Computed values

formula & space group & case & method & volume [Å³ per atom] & experiment \\
\hline
A-type Lu$_2$O$_3$ & - & - & PW91 & 13 & Lu2O3 (I213): volume = 14.02 Å³/atom (diffraction) \\
Nb2CSi & Pmmn & at 12 GPa & PBE & 13 & - \\
Cu$_2$ZnSnSe$_4$ & I-42m & +1.5% (001) biaxial strain & PBE & 24 & unstrained Cu2ZnSnSe4 (I-42m): volume = 22.93 Å³/atom (diffraction) \\
zinc-blende GaN & F-43m & - & PBE & 12 & GaN (P63mc): volume = 11.52 Å³/atom (diffraction) \\
NiZnAl2 & P21/m & +2% biaxial strain in the (010) plane & PET-OMat-S (machine-learned potential) & 14 & - \\
Mg$_2$ZrGeO$_6$ & Pmm2 & - & MACE-MPA-0+D3(BJ) (machine-learned potential) & 13 & - \\
Zn5S4Se & R3m & - & PBE & 21 & - \\
ordered Ge$_{0.5}$Si$_{2.5}$N$_4$ & Pm & +2.25% (001) biaxial strain & MACE-MPA-0+D3(BJ) (machine-learned potential) & 11 & - \\